| Formula | Symmetry | System | Method | Ionisation energy [eV] | measured |
|---|---|---|---|---|---|
| CaSnO3 | Cmcm | (110) surface, 12.0 Å film | r2SCAN meta-GGA | 5.83 | CaSnO3 (Pnma): ionisation energy = 8.305 eV (film, 12 nm, in situ UPS) |